Calculated properties

- CoO (space group P4/nmm): r2SCAN+U+rVV10 volume 11 Å³/atom; vs measured: CoO (Fm-3m): volume = 9.65 Å³/atom (diffraction)
- Ni3BeSi4 (space group R-3m, No. 166): r²SCAN net moment 0.0 μB/atom
- CaAuIn (space group Pnma, No. 62): r²SCAN bulk modulus 65 GPa
- SrLaVTcO6 (space group P21, No. 4): r²SCAN volume 12 Å³/atom
- TiTc2O6 (space group P42/mnm, No. 136): r²SCAN density 5.77 g/cm³, energy above competing phases 6 meV/atom, cohesive energy 6.02 eV/atom
- Ba2AuBi (space group I4/mmm): r2SCAN+rVV10 shear modulus 16 GPa, Young's modulus 41 GPa
- ZnTaO3F (space group Amm2), gap: HSE06: the Bethe-Salpeter equation (on r2SCAN's bands, from HSE06's gap) photon energy of the first bright exciton (counted from HSE06's gap) 4.18 eV
- Y2AcAg3O6 (space group P63/mcm): r²SCAN energy of formation -2.4 eV/atom
- Th2N2Se (space group P-3m1, No. 164): HSE net moment 0.0 μB/atom
- Li2Ti2MoOF14 (space group I41/a, No. 88): r2SCAN+rVV10 computed band gap 4.1 eV
- AgCu3Ge4O12 (space group P2/m, No. 10): r²SCAN largest atomic moment 0.69 μB, magnetisation 0.00 T, lead of parallel spins over the best other order -56 meV per magnetic atom
- Ba2Sc2O5 (space group P4/nmm, No. 129): r²SCAN energy of formation -3.4 eV/atom
- Tl2Ge(BO3)2 (space group R-3, No. 148): r2SCAN+rVV10 density 6.50 g/cm³, energy above competing phases 18 meV/atom, cohesive energy 5.44 eV/atom
- Na2MnN2 (space group I-4, No. 82): r2SCAN+rVV10 net moment 0.2 μB/atom
- SrHgTe2 (space group R-3m, No. 166): r2SCAN+rVV10 energy of formation -0.9 eV/atom
- LiMnS2 (space group Pnnm): r²SCAN energy of formation -1.2 eV/atom
- KCoO2 (space group P4/nmm, No. 129): r2SCAN+rVV10 density 3.87 g/cm³, energy above competing phases 23 meV/atom, cohesive energy 4.40 eV/atom; vs measured: density = 3.65 g/cm³ (tetragonal, powder, directly measured, not X-ray density)
- α-NaOH: G0W0 with the Bethe-Salpeter equation (from r2SCAN) computed optical gap by G0W0 and the Bethe-Salpeter equation 5.56 eV, energy of the lowest direct exciton by G0W0 and the Bethe-Salpeter equation 5.56 eV, computed binding energy of the exciton that the optical gap counts 1.22 eV
- Bi2O3 (space group P-3m1, No. 164): r2SCAN+rVV10 density 10.22 g/cm³, energy above competing phases 89 meV/atom, cohesive energy 3.98 eV/atom; vs measured: Bi2O3 (P21/c): cohesive energy = 1735.6 kJ/mol (298 K, standard enthalpy of atomisation); Bi2O3 (α (bismite), P21/c): density = 9.371 g/cm³ (298 K, X-ray density)
- BaIr4B4 (space group P42/n, No. 86): GGA-PBE volume 14 Å³/atom
- Li4OsO5 (space group I4/m): r²SCAN energy to give off O2 3.99 eV per molecule, mass that the first step gives off as O2 2.7 %
- CaF2·5H2O (space group P1, No. 1): an optimally tuned hybrid computed band gap 10.7 eV
- BiInO3 (space group Pnma, No. 62): r2SCAN+rVV10 density 9.08 g/cm³, energy above competing phases 23 meV/atom, cohesive energy 4.35 eV/atom
- CaY4ON4 (space group I4/mmm): r²SCAN energy of formation -2.2 eV/atom
- KHSeO3 (space group P-1, No. 2): G₀W₀@r2SCAN, before the exciton computed band gap by G0W0, before the exciton 7.35 eV
- VAl (space group Cmmm): r²SCAN shear modulus 82 GPa, Young's modulus 199 GPa
- Mn3Cu3GeAs2 (space group P-62m, No. 189): r²SCAN volume 15 Å³/atom
- NbSBr (space group I-4m2, No. 119): r2SCAN+rVV10 energy of formation -1.2 eV/atom
- NaClO4 (space group Cmcm, No. 63): GGA-PBE volume 15 Å³/atom; vs measured: volume = 13.58 Å³/atom (diffraction)
- Ag2Cr3NbS8 (space group C2, No. 5): r²SCAN (remark: the magnetic order is undecided) largest atomic moment 2.78 μB, magnetisation 0.39 T, lead of parallel spins over the best other order 1 meV per magnetic atom
- GdMg3 (space group Pm-3m, No. 221): GGA-PBE density 3.70 g/cm³, energy above competing phases 17 meV/atom, cohesive energy 2.12 eV/atom, states at Fermi level 1.11 per eV per atom
- ScPd2Al (space group P63/mmc, No. 194): r²SCAN net moment 0.0 μB/atom